## zinc blende ZnSe
MACE-MPA-0 (machine-learned potential) results
remark: without LO-TO splitting
highest-frequency Γ mode without LO–TO splitting: 191 1/cm
measured: highest zone-centre phonon 205 cm⁻¹ (zinc blende, powder, 300 K, Raman scattering)